Simulation summary

Within DFT (r2SCAN), MnThSe₃ in Cmcm, no. 63 is found to have a volume of 24.2 Å³ per atom. Experiment gives it a volume of 23.95 Å³/atom (diffraction).